{"compound": "TaWCrC", "space_group": "No. 164", "system": "[0001] axis strained uniaxially by -2.4%", "method": "vdW-DF-cx", "density of states within about 0.2 eV of the Fermi level [states/eV per atom]": 0.756}
{"compound": "paraelectric lithium niobate", "space_group": "No. 167", "method": "PBE", "hole mass (harmonic mean over directions) [m_e]": 1.837}
{"compound": "NbW", "space_group": "Cmmm", "method": "SevenNet-l3i5 (machine-learned potential)", "formation energy [eV/atom]": -0.05}
{"compound": "Be2YN2Cl", "space_group": "No. 187", "system": "(0001) in-plane biaxial strain of +0.8%", "method": "PBEsol", "remark": "doubtful", "hole mass (harmonic mean over directions) [m_e]": 1.277}
{"compound": "ordered Mg0.5Zn0.5O", "space_group": "No. 46", "system": "[010] axis strained uniaxially by +0.75%", "method": "HSE06@PBE", "calculated smallest direct gap [eV]": 3.577, "observed": "Mg0.5Zn0.5O (alloy, P63mc): band gap = 4.5 eV (film)"}
{"compound": "NbWSe3Te", "space_group": "No. 156", "system": "(0001) in-plane biaxial strain of +2%", "method": "rev-vdW-DF2", "lattice constant a [Å]": 3.504, "lattice constant c [Å]": 12.99, "density [g/cm³]": 7.707, "mean distance to the nearest neighbour [Å]": 2.624, "shortest distance from Te to its first shell of neighbours [Å]": 2.744, "longest distance from Te to its first shell of neighbours [Å]": 2.744}
{"compound": "TiGaSb", "space_group": "No. 43", "system": "shear strain of +0.75% between the [001] and [010] directions", "method": "PBEsol", "density of states within about 0.2 eV of the Fermi level [states/eV per atom]": 0.387, "energy relative to the unstrained cell [meV/atom]": 0.162, "shear stress [GPa]": 0.384}
{"compound": "Mn3SnN", "space_group": "Pm-3m", "system": "on the lattice of Mn3GaN", "method": "PBEsol", "mean distance to the nearest neighbour [Å]": 2.016, "mean distance from the Sn site to its 12 nearest neighbours [Å]": 2.633}
{"compound": "Mg2NiH4", "space_group": "Cmmm", "method": "PBEsol", "formation energy [eV/atom]": -0.22}
{"compound": "TiMo2ReS8", "space_group": "No. 44", "system": "[100] axis strained uniaxially by +0.5%", "method": "vdW-DF-C09", "density of states within about 0.4 eV of the Fermi level [states/eV per atom]": 0.187, "energy relative to the unstrained cell [meV/atom]": 0.264, "uniaxial stress, positive in tension [GPa]": 1.006}
{"compound": "ordered TiSi0.5Ge0.5", "space_group": "No. 10", "method": "r2SCAN", "volume [Å³/atom]": 15.2}
{"compound": "ordered AlP0.5As0.5", "space_group": "No. 160", "system": "shear strain of +1.2% between the [0001] and [1-100] directions", "method": "HSE06@PBE", "calculated band gap [eV]": 2.02}
{"compound": "NbWMo2Se8", "space_group": "No. 25", "system": "(010) in-plane biaxial strain of -1.5%", "method": "PBE+D3(BJ)", "remark": "doubtful", "density of states within about 0.4 eV of the Fermi level [states/eV per atom]": 0.298}
{"compound": "InAlO3", "space_group": "No. 155", "system": "[0001] axis strained uniaxially by +0.75%", "method": "r2SCAN", "volume [Å³/atom]": 10.6}
{"compound": "Sn8S2Se3Te3", "space_group": "Pmm2", "system": "+1% biaxial strain in the (010) plane", "method": "PBE", "energy relative to the unstrained cell [meV/atom]": 1.094, "mean in-plane stress, positive in tension [GPa]": 0.600}
{"compound": "TaW2", "space_group": "No. 69", "method": "rev-vdW-DF2", "density of states within about 0.2 eV of the Fermi level [states/eV per atom]": 0.449, "mean Fermi velocity [10⁵ m/s]": 7.643}
{"compound": "HfO2", "space_group": "P42/nmc", "method": "PBE", "static dielectric constant": 136.6, "observed": "HfO2 (phase not stated): static permittivity = 25 (bulk value)"}
{"compound": "wurtzite CuCl", "space_group": "P63mc", "system": "-3% uniaxial strain along [11-20]", "method": "PBE", "lattice constant c [Å]": 6.371, "density [g/cm³]": 4.149, "mean distance to the nearest neighbour [Å]": 2.320, "shortest distance from Cu to its first shell of neighbours [Å]": 2.320, "longest distance from Cu to its first shell of neighbours [Å]": 2.361, "mean transverse strain [%]": 1.121, "observed": "unstrained CuCl (P63mc): a = 3.91, c = 6.42 Å (high-temperature form, above 412 C); unstrained CuCl (γ, zincblende, F-43m): density = 4.14 g/cm³"}
{"compound": "MgCoGeO4", "space_group": "No. 74", "system": "(010) in-plane biaxial strain of +0.5%", "method": "LDA", "magnetic moment [μB/atom]": 0.00}
{"compound": "trigonal Se", "space_group": "P3221", "method": "r2SCAN", "lowest optical phonon at the zone centre (negative if imaginary) [cm⁻¹]": 92.92}
{"compound": "ordered Mg0.5Zn0.5Se", "space_group": "No. 160", "method": "GLLB-SC", "hole mass (harmonic mean over directions) [m_e]": 0.394}
{"compound": "Mo3ReS8", "space_group": "No. 25", "system": "(010) in-plane biaxial strain of -2%", "method": "GFN1-xTB (tight binding)", "remark": "doubtful: it relaxed to a cell whose proportions differ from the given one's by over 8%", "volume [Å³/atom]": 17.1}
{"compound": "NbSSe", "system": "2D form, in-plane uniaxial ε = +4.5%, ⊥ shortest lattice translation, other dimensions kept constant", "method": "PBEsol", "mean distance to the nearest neighbour [Å]": 2.509, "height between the outermost atoms [Å]": 3.173, "shortest distance from S to its first shell of neighbours [Å]": 2.461, "longest distance from S to its first shell of neighbours [Å]": 2.484}
{"compound": "Bi4Sb2STe8", "space_group": "C2/m", "method": "r²SCAN+rVV10", "lattice constant a [Å]": 20.87, "lattice constant b [Å]": 4.309, "lattice constant c [Å]": 14.34, "density [g/cm³]": 7.094, "mean distance to the nearest neighbour [Å]": 3.028, "β of the conventional cell [°]": 129.3}